Calculated properties

Within PBE, hafnium-site scandium (Sc_{Hf}) in SrHfSb4 [Aem2] (sublattice concentration 1/4) is found to have a lattice constant a of 18.76 Å, a lattice constant b of 6.176 Å, a lattice constant c of 6.024 Å, a mean distance from the doped site to its 9 nearest neighbours of 3.154 Å and a change in volume per atom of 0.536 %.
Within LDA, LaAuSb2 [P4/nmm] is found to have a lattice constant a of 4.394 Å, a lattice constant c of 10.28 Å, a density of 9.695 g/cm³, a mean distance to the nearest neighbour of 2.991 Å and a shortest distance between two atoms of 2.823 Å. Experiment gives it a = 4.434, c = 10.472 Å (tetragonal ZrCuSi2 type, powder XRD).
Within PBEsol, BaFe2S4 [P63] is found to have a lattice constant a of 5.981 Å and a lattice constant c of 10.95 Å.
Within PBEsol, a (110)-oriented film of RuNiSi2 (ca. 8 Å thick) is found to have a lattice constant a of 4.113 Å, a lattice constant b of 5.511 Å, a mean distance to the nearest neighbour of 2.411 Å and a height between the outermost atoms of 6.285 Å.
Ga2NAs [P3m1] was studied in PBEsol, where its lattice constant a equals 3.571 Å, its lattice constant c equals 6.024 Å, its density equals 5.700 g/cm³, its mean distance to the nearest neighbour equals 2.090 Å and its shortest distance between two atoms equals 1.948 Å.
Within PBEsol, IrMoO5 [Pm] is found to have a lattice constant a of 3.906 Å, a lattice constant b of 3.755 Å, a lattice constant c of 6.471 Å, a density of 6.756 g/cm³, a mean distance to the nearest neighbour of 1.883 Å and a mean distance from Mo to its 6 nearest neighbours of 1.930 Å.
PbFBr [P4/nmm] was studied in PBEsol, where its lattice constant a equals 4.142 Å and its lattice constant c equals 7.548 Å. Experiment gives it a = 4.18, c = 7.59 Å.
Within PBEsol, TiTa2Al9 [Fmmm] is found to have a lattice constant a of 5.408 Å, a lattice constant b of 8.529 Å, a lattice constant c of 16.21 Å, a density of 5.796 g/cm³, a mean distance to the nearest neighbour of 2.694 Å and a mean distance from Ti to its 12 nearest neighbours of 2.804 Å.
Within PBE, a (010)-oriented film of ordered Hf0.5Ti0.5Si (thickness ≈ 10 Å, indices referred to the ordered cell) is found to have a lattice constant a of 3.719 Å, a lattice constant b of 6.748 Å, a mean distance to the nearest neighbour of 2.516 Å and a height between the outermost atoms of 9.333 Å.
Mg2Mn2N [Cmmm] was studied in PBE, where its lattice constant a equals 6.151 Å, its lattice constant b equals 6.166 Å and its lattice constant c equals 3.751 Å.
ordered Mg0.5Cd0.5Se [P3m1] was studied in r2SCAN, where its lattice constant a equals 4.281 Å and its lattice constant c equals 6.951 Å.
Within r2SCAN, barium-site strontium (Sr_{Ba}) in cubic BaF2 [Fm-3m] (sublattice concentration 1/8) is found to have a lattice constant a of 6.140 Å, a mean distance from the doped site to its 8 nearest neighbours of 2.573 Å and a change in volume per atom of -2.268 %.
Nb2W2Mo [C2/m] was studied in LDA, where its lattice constant a equals 13.03 Å, its lattice constant b equals 4.475 Å, its lattice constant c equals 2.745 Å, its density equals 13.61 g/cm³, its mean distance to the nearest neighbour equals 2.692 Å and its β of the conventional cell equals 97.94 °.
Within PBEsol, olivine-type MgAl2S4 is found to have a lattice constant a of 12.48 Å, a lattice constant b of 7.193 Å and a lattice constant c of 5.909 Å. Experiment gives MgAl2S4 (Pnma) a = 12.511, b = 7.22, c = 5.921 Å (diffraction, on the paper's own axes).
Aluminum-site beryllium (Be_{Al}) (site 1 of 4) in Al4BAs4Sb [P1] (sublattice concentration 1/12) was studied in PBEsol, where its lattice constant a equals 3.818 Å, its lattice constant b equals 5.674 Å, its lattice constant c equals 10.48 Å, its mean distance from the doped site to its 4 nearest neighbours equals 2.370 Å and its change in volume per atom equals -2.368 %.
Fe2CoNi [P4/mmm] was studied in PBE, where its lattice constant a equals 2.908 Å.
Within r2SCAN, oxygen-site chlorine (Cl_{O}) (site 4 of 5) in La2Si2O7 [P21/m] (sublattice concentration 1/28) is found to have a lattice constant a of 5.205 Å, a lattice constant b of 8.710 Å, a lattice constant c of 7.598 Å, a mean distance from the doped site to its nearest neighbour of 2.094 Å and a change in volume per atom of 2.179 %.
O substituting for N in ZrMoN2 [P-6m2] (1 in 18) was studied in PBEsol, where its lattice constant a equals 3.011 Å, its lattice constant c equals 5.509 Å, its mean distance from the doped site to its 7 nearest neighbours equals 2.398 Å and its change in volume per atom equals 0.901 %.
Within PBEsol, lutetium-site tantalum (Ta_{Lu}) in L12 LuGa3 (with 12.5% tantalum) is found to have a lattice constant a of 4.124 Å, a mean distance from the doped site to its 12 nearest neighbours of 2.872 Å and a change in volume per atom of -1.451 %.
NbNO [I41md] was studied in PBE, where its lattice constant a equals 3.933 Å, its lattice constant c equals 10.38 Å, its density equals 5.085 g/cm³, its mean distance to the nearest neighbour equals 1.939 Å and its shortest distance between two atoms equals 1.922 Å.
Selenium-site arsenic (As_{Se}) (next to 1 Hf and 2 Ta) in a sheet of HfTaPtSe6 (sublattice concentration 1/18) was studied in LDA, where its lattice constant a equals 3.594 Å, its lattice constant b equals 18.09 Å, its height between the outermost atoms equals 3.450 Å, its mean distance from the doped site to its 3 nearest neighbours equals 2.614 Å and its change in area per atom equals -0.486 %.
Zirconium-site niobium (Nb_{Zr}) in cubic Laves phase ZrV2 (sublattice concentration 1/8) was studied in PBEsol, where its lattice constant a equals 7.234 Å, its mean distance from the doped site to its 16 nearest neighbours equals 2.998 Å and its change in volume per atom equals -0.983 %.
Within PBEsol, WNi4 [I4/m] is found to have a lattice constant a of 5.667 Å, a lattice constant c of 3.510 Å, a density of 12.33 g/cm³, a mean distance to the nearest neighbour of 2.503 Å and a shortest distance between two atoms of 2.501 Å. In experiments on it, a = 5.74, c = 3.56 Å (D1a).
O substituting for N in BN [Fmm2] (under +0.75% of biaxial strain in the (010) plane, 1 in 12) was studied in rev-vdW-DF2, where its lattice constant a equals 2.531 Å, its lattice constant b equals 6.222 Å, its lattice constant c equals 4.377 Å, its mean distance from the doped site to its 3 nearest neighbours equals 1.506 Å and its change in volume per atom equals -5.151 %.
Within PBEsol, ScFe2 [Fd-3m] is found to have a lattice constant a of 6.860 Å. Experiment gives it a = 7.039 Å (diffraction).
Cu3Sn [P63/mmc] was studied in LDA, where its lattice constant a equals 5.432 Å, its lattice constant c equals 4.187 Å, its density equals 9.601 g/cm³, its mean distance to the nearest neighbour equals 2.574 Å and its shortest distance between two atoms equals 2.539 Å. Measurements on Cu3Sn (orthorhombic Cu3Ti type, Pmmn) find a density of 8.9 g/cm³.
Within LDA, Ga substituting for Si (site 6 of 7) in Ge3Si7 [Cm] (1 in 21) is found to have a lattice constant a of 12.82 Å, a lattice constant b of 3.864 Å, a lattice constant c of 9.457 Å, a mean distance from the doped site to its 4 nearest neighbours of 2.370 Å and a change in volume per atom of 0.370 %.
Within PBE, yttrium-site titanium (Ti_{Y}) (site 1 of 2) in ordered YIn0.5Ga0.5AlN3 [P1] (with 16.7% titanium) is found to have a lattice constant a of 5.326 Å, a lattice constant b of 5.941 Å, a lattice constant c of 5.940 Å, a mean distance from the doped site to its 4 nearest neighbours of 1.994 Å and a change in volume per atom of -1.654 %.
Oxygen-site nitrogen (N_{O}) (next to 3 Cd and 1 Mg) in Mg3CdZn2O6 [P3m1] (with 16.7% nitrogen) was studied in LDA, where its lattice constant a equals 3.251 Å, its mean distance from the doped site to its 4 nearest neighbours equals 2.106 Å and its change in volume per atom equals 0.342 %.
AgInS2 [Pna21] was studied in r2SCAN, where its lattice constant a equals 7.049 Å, its lattice constant b equals 8.296 Å and its lattice constant c equals 6.745 Å. In experiments on it, a = 6.997, b = 8.273, c = 6.694 Å (diffraction, on the paper's own axes).
Ti4CrFe2Ni [R3m] was studied in PBE, where its lattice constant a equals 4.227 Å and its lattice constant c equals 20.57 Å.
PdSe2 [Pbca] was studied in r²SCAN+rVV10, where its lattice constant a equals 6.204 Å, its lattice constant b equals 6.206 Å and its lattice constant c equals 6.205 Å. In the lab, it shows a = 5.741, b = 5.866, c = 7.691 Å (powder, on the paper's own axes).